Calculated properties

Q: What does HSE06 give for the (100) surface of tetragonal zircon BiVO4 in I41/amd (3.7 Å film)?
A: The calculated minimum direct band gap is 4.706 eV.

Task: estimate the PBEsol result for Cd$_{2}$HgS$_{3}$ (010) in Cmc2$_{1}$ (slab thickness = 3.6 Å).
Answer: calculated minimum direct band gap 1.559 eV

Q: What does HSE06 give for Br$_{2}$HTl (100) in I4/mcm (slab thickness = 3.7 Å)?
A: The calculated minimum direct band gap is 4.016 eV.

Q: What does HISS give for the (010) surface of SrYAgSTe2 in Cmcm (7.1 Å film)?
A: The calculated minimum direct band gap is 2.046 eV.

Task: estimate the HSE06 result for LaSSeTl (11$\bar{2}$0) in R3m (slab thickness = 10.7 Å).
Answer: calculated minimum direct band gap 2.352 eV

Task: estimate the TPSS result for vacancy-ordered double perovskite Cl$_{6}$Cs$_{2}$Zr (111) (slab thickness = 12.0 Å).
Answer: calculated minimum direct band gap 3.982 eV
Experimentally, Cl6Cs2Zr (Fm-3m) has an optical gap of 4.77 eV (nanostructure, UV-visible absorption onset).

Task: estimate the HSE06 result for SnFBr in P21/m.
Answer: calculated minimum direct band gap 3.588 eV

Q: What does PBEsol give for the (11-20) surface of MgYCuP2 in P3m1 (8.0 Å film)?
A: The calculated minimum direct band gap is 0.978 eV.

Q: What does vdW-DF3-opt1 give for BeHgS$_{2}$ (100) in Pmn2$_{1}$ (slab thickness = 7.4 Å)?
A: The calculated minimum direct band gap is 1.986 eV.

Task: estimate the HSE06 result for PbSe$_{2}$Sn in R3m.
Answer: calculated minimum direct band gap 1.145 eV

Q: What does SG4 give for the (010) surface of BaSn2Te3 in P-1 (20.9 Å film)?
A: The calculated minimum direct band gap is 0.533 eV.

Q: What does HSE06 give for CdSe$_{3}$TeZn$_{3}$ (11$\bar{2}$0) in P3m1 (slab thickness = 4.1 Å)?
A: The calculated minimum direct band gap is 3.479 eV.

Q: What does rVV10 give for a two-dimensional (2D) nanosheet of Pt$_{4}$S$_{3}$Se$_{5}$ in Cm (thickness 1 layer)?
A: The calculated minimum direct band gap is 1.372 eV.

Task: estimate the rVV10 result for Hf$_{3}$S$_{2}$Se$_{8}$Zr$_{2}$ in Cm.
Answer: calculated minimum direct band gap 0.572 eV

Task: estimate the PBEsol result for CdSe$_{3}$Te$_{2}$Zn$_{4}$ (010) in Imm2 (slab thickness = 8.4 Å).
Answer: calculated minimum direct band gap 1.222 eV

Q: What does PBEsol give for AsHLi$_{2}$Sr in Cmcm?
A: The calculated minimum direct band gap is 1.482 eV.

Task: estimate the HSE06 result for the (100) surface of InGa4Sb5 in I-4 (9.8 Å film).
Answer: calculated minimum direct band gap 1.247 eV

Q: What does HSE06 give for the (010) surface of Pb2SeTe in Pmn21 (12.6 Å film) (remark: doubtful: the cells may differ in a second way, such as a distortion that only some of them made, so their differences needn't come from the stated change)?
A: The calculated minimum direct band gap is 1.149 eV.
In the lab, bulk PbSe0.5Te0.5 (alloy, Fm-3m) shows a band gap of 0.3 eV (300 K, optical gap).

Task: estimate the rVV10 result for a two-dimensional (2D) nanosheet of At$_{2}$Sn in P6$_{3}$mc (3 monolayers).
Answer: calculated minimum direct band gap 1.203 eV

Q: What does r2SCAN give for Al$_{3}$In$_{2}$P$_{4}$Sb (11$\bar{2}$0) in R3m (slab thickness = 8.2 Å)?
A: The calculated minimum direct band gap is 1.565 eV.

Task: estimate the r2SCAN result for CdMg$_{2}$Se$_{5}$Zn$_{2}$ (100) in Imm2 (slab thickness = 4.1 Å).
Answer: calculated minimum direct band gap 3.036 eV

Task: estimate the r2SCAN result for F$_{2}$O$_{3}$Sr$_{4}$ (010) in C2/m (slab thickness = 5.4 Å).
Answer: calculated minimum direct band gap 1.949 eV

Task: estimate the HSE06 result for BiBrSr$_{4}$Te$_{2}$ (100) in I4/mmm (slab thickness = 6.6 Å).
Answer: calculated minimum direct band gap 2.005 eV

Q: What does HSE06 give for MgSe$_{2}$TeZn$_{2}$ (100) in Imm2 (slab thickness = 4.1 Å)?
A: The calculated minimum direct band gap is 3.579 eV.